Computed values

We ran PBEsol on Ge3PO4F3 (P1) and found that its volume is 16.2 Å³/atom.
We ran r2SCAN on LaInS2 (R-3m) (at 1 GPa) and found that its volume is 28.4 Å³/atom.
When triclinic C3S8 (P-1) (external pressure of 6 GPa) is calculated with r2SCAN+rVV10, the volume is 16.5 Å³/atom. Experimentally, C3S8 (P-1) at ambient pressure has a volume of 20.98 Å³/atom (diffraction).
When Ba2MgAs2 (Ibam) is calculated with PET-OMAD-S (machine-learned potential), the volume is 31.3 Å³/atom.